{"formula": "hexagonal Cu3 Sn1 Tl2", "sg": "P6/mmm, #191", "xc": "r2SCAN", "E_f [eV/atom]": 0.2}
{"formula": "Ga15PbSnSb15", "sg": "R3m", "xc": "r²SCAN+rVV10", "E_f [eV/atom]": -0.2}
{"formula": "B2 ScRu", "xc": "r2SCAN", "E_f [eV/atom]": -0.6, "observed": "formation enthalpy -89 kJ/mol (give or take 0.023, by direct synthesis calorimetry)"}
{"formula": "orthorhombic Ag4 Pd5 Y1", "sg": "Cmmm, #65", "xc": "r2SCAN", "E_f [eV/atom]": -0.4}
{"formula": "tetragonal O8 Ta5", "sg": "P4/m, #83", "xc": "r²SCAN+rVV10", "E_f [eV/atom]": -2.7}
{"formula": "cubic Be1 Ir1 Ti2", "sg": "Fm-3m, #225", "xc": "r2SCAN", "E_f [eV/atom]": -0.5}
{"formula": "2H-SnS2", "sg": "P-3m1, #164", "xc": "r²SCAN+D4", "E_f [eV/atom]": -0.5, "observed": "formation enthalpy -153.6 kJ/mol (298 K)"}
{"formula": "tetragonal ordered Hg0.5Cd1.5GeS4", "sg": "P-4, #81", "xc": "HSE06+D3", "E_f [eV/atom]": -0.5}